Computed values

crystal  symmetry  case  method  remark  result  observed
CrTi6C4Al  P-6m2  +1% biaxial strain in the (0001) plane, other dimensions held  DFT-PBEsol  -  density of states within about 0.4 eV of the Fermi level 0.462 states/eV per atom; spin polarisation near the Fermi level 3.91 %; largest spin moment on one atom 2.627 μB  -
YAlN₂  No. 160  -  PET-OMAD-S (machine-learned potential)  -  volume 14.1 Å³ per atom  -
MnGa₄O₇  No. 63  -  PBE+U  -  lattice constant a 13.27 Å; lattice constant b 7.716 Å; lattice constant c 6.225 Å  -
InGa₂Al₃N₆  No. 156  (101̄0)-plane biaxial strain: -2.4%  DFT-PBE  -  static dielectric constant 9.9  -
Ru2GeSi  P4/mmm  -1% biaxial strain in the (110) plane  DFT-PBE  -  density of states within about 0.2 eV of the Fermi level 0.163 states/eV per atom; energy relative to the unstrained cell 2.940 meV/atom; mean in-plane stress, positive in tension -3.647 GPa  -
Mg2Cd2CaZnSe6  Cm  -  DFT-r2SCAN  -  mean distance from the Se site to its 4 nearest neighbours 2.630 Å  -
WSSe  -  two-dimensional structure  DFT-PBE  doubtful  work function 4.90 eV  -
4H-SiC  -  -  non-SCC DFTB (tight binding)  without LO-TO splitting  highest zone-center phonon 800 cm⁻¹  SiC (3C (zinc blende), F-43m): highest zone-centre phonon = 797.5 cm⁻¹ (292 K, FTIR reflectance)